DFT results

In3AlP3Sb [Cm], neutral H interstitial, 32-atom cell by HSE06 => theoretical widest gap near the Fermi level 0.901 eV, theoretical gap between filled and empty levels 0.000 eV
BaGa3 [P63/mmc], (10-11) surface, 10.9 Å film by r2SCAN => mean distance to the nearest neighbour 2.837 Å, distance between the film's outermost nuclei 9.599 Å, shortest distance between two atoms 2.640 Å
Cd1 K1 Sn1 Te4 Tl1(0 1 0) [I222], 16.8 Å thick film by HSE06 => theoretical band gap 1.98 eV
O7 Ti6 [C2/m], point defect N_O (site 3 of 4), on 1 of 14 sublattice sites by r2SCAN => lattice constant a 9.902 Å, lattice constant b 5.894 Å, lattice constant c 4.988 Å, mean distance from the doped site to its 4 nearest neighbours 1.987 Å, change in volume per atom 0.497 %
B20 manganese monosilicide by PBEsol => net moment 0.46 μB per atom [observed: saturation moment per atom 0.2 μB (cubic B20, single crystal, SQUID magnetometry)]
cesium copper tribromide (CsCuBr3) [C222_1], point defect Ag_Cu, on 1 of 8 sublattice sites by B3LYP => theoretical widest gap near the Fermi level 3.191 eV, theoretical gap between filled and empty levels 1.051 eV [observed: undoped CsCuBr3 (orthorhombic, face-sharing octahedral dimers, C2221): band gap 1.8 eV (powder, 300 K, diffuse reflectance UV-Vis)]
ordered NbAs0.5P0.5 [C2], point defect Hf_Nb (site 5 of 5), on 1 of 16 sublattice sites by HSE06 (remark: doubtful: the k-points may have missed a band edge, or a crossing of bands) => theoretical widest gap near the Fermi level 0.223 eV
Cu1 Mg1 P1(0 0 1) [P4/nmm], 18.3 Å thick film by LAK => ionization potential 3.06 eV
Ag2 Te3(0 0 1) [Immm], 14.9 Å thick film by HSE06 => theoretical band gap 0.00 eV
HfPd2Cu [I4/mmm], (100) surface, 9.8 Å film by r2SCAN => density of states within about 0.2 eV of the Fermi level 0.679 states/eV per atom
Fe1 Mn1 Ni3 Pt1(1 1 0) [P4mm], 7.4 Å thick film by r2SCAN => density of states within about 0.2 eV of the Fermi level 0.823 states/eV per atom, spin polarisation near the Fermi level -53.38 %, largest spin moment on one atom 4.069 μB
In4AlP4Sb [Cm], (11-20) surface, 8.4 Å film by vdW-DF-cx => electron affinity 3.99 eV
alpha-uranyl oxide(10-10) [P-3m1], 19.5 Å thick film by r2SCAN => surface energy 0.73 J/m²
In1 Zr5(0 1 0) [Cmmm], 6.8 Å thick film by HSE06 => density of states within about 0.2 eV of the Fermi level 1.542 states/eV per atom
Ir1 Mg1 Ta1 Zn1 [F-43m] by r2SCAN+SOC => energy of formation -0.37 eV per atom
Si2CSn [Fmm2], (100) surface, 9.2 Å film by HSE06 => theoretical band gap 1.20 eV
AgCu2I4 [I-4], Br substituting for I, 1 in 20 by r2SCAN+SOC (remark: doubtful: it includes the strain energy of another functional's geometry) => substitution energy -0.23 eV
Sc1 Se1 Te1 [Cmcm] by MACE-MPA-0 (machine-learned potential) => volume 27.2 Å³ per atom
Hf1 Nb2 Pd15 Si3 [Cmmm] by r2SCAN => energy of formation -0.61 eV per atom
C11b molybdenum digermanide, point defect Pb_Mo, 6.25% Pb doping by r2SCAN+SOC => density of states within about 0.4 eV of the Fermi level 0.288 states/eV per atom
Fe1 Pt1 Sb2 Ti2(1 1 0) [I-42d], 6.4 Å thick film by r2SCAN => theoretical smallest direct gap 0.228 eV
Cu1 Ga1 La1 Ni1(11-20) [R3m], 8.4 Å thick film by HSE06 (remark: doubtful: it includes the strain energy of another functional's geometry) => surface energy 1.22 J/m²
Au1 In1 Zr1(11-20) [P6_3mc], 4.6 Å thick film by TM => work function 4.35 eV
Sc10In3Sb3 [P-62m] by r2SCAN => density of states within about 0.4 eV of the Fermi level 0.727 states/eV per atom